Computed values

Al5PtCo2 (I4/mmm, #139) by EAM (force field) (remark: doubtful: it relaxed to a cell whose proportions differ from the given one's by over 8%; without LO-TO splitting) => highest Γ-point phonon frequency 309 1/cm
Mn3Sn (Fm-3m) by DFT-r2SCAN (remark: not the ground state) => average DOS within approximately ±0.2 eV of the Fermi level 0.786 states/eV per atom, avg. Fermi velocity vF 3.838 10⁵ m/s, spin polarization near the Fermi level -55.45 %, largest single-site spin moment (m_max) 3.949 Bohr magnetons, energy relative to the P63/mmc phase 110.2 meV/atom [lab value: Mn3Sn (hexagonal, AB-stacked breathing kagome, P63/mmc): ordered moment 3 μB (for Mn, neutron diffraction)]
titania(H) by PET-OMAD-S (machine-learned potential) => mean atomic volume 12.7 Å^3/atom [lab value: TiO2 (P42/mnm): volume 10.41 Å³/atom (diffraction)]
indium(III) fluoride (R-3c, #167) by PBEsol+D3(BJ) => computed smallest direct gap 4.168 eV [lab value: band gap 8.2 eV]
lead(II) molybdate (I41/a, #88), under 16 GPa pressure by DFT-PBEsol => me* 0.85 m₀
Ti2NbMn3 (P4/mmm, #123) by DFT (LDA) => computed VBM–CBM gap 0.00 eV
PtPd2Zn6 (C2/m, #12), biaxially strained by -2.25% in the (001) plane by HISS => average DOS within approximately ±0.2 eV of the Fermi level 0.205 states/eV per atom, energy relative to the unstrained structure 5.076 meV/atom, mean biaxial stress (tension positive) -2.156 GPa
Ti2Co3NiAl10 (Amm2, #38), ε_[010] = +1.6%, uniaxial by AM05 => average DOS within approximately ±0.4 eV of the Fermi level 0.482 states/eV per atom
MnGe3S2Te2 (R-3m, #166) by MACE-MPA-0 (machine-learned potential) => mean atomic volume 22.9 Å^3/atom
FePdPt2Ni4 (P-4m2, #115) by N12 => average DOS within approximately ±0.4 eV of the Fermi level 1.250 states/eV per atom, spin polarization near the Fermi level -43.27 %, largest single-site spin moment (m_max) 2.822 Bohr magnetons
V3Cr5 (P4/mmm) by SevenNet-0 (machine-learned potential) => min. optical phonon freq. at Γ (imag. as negative) -39.73 1/cm
tetrafluorosilane (C2/c, #15) by MGGAC => me* 0.63 m₀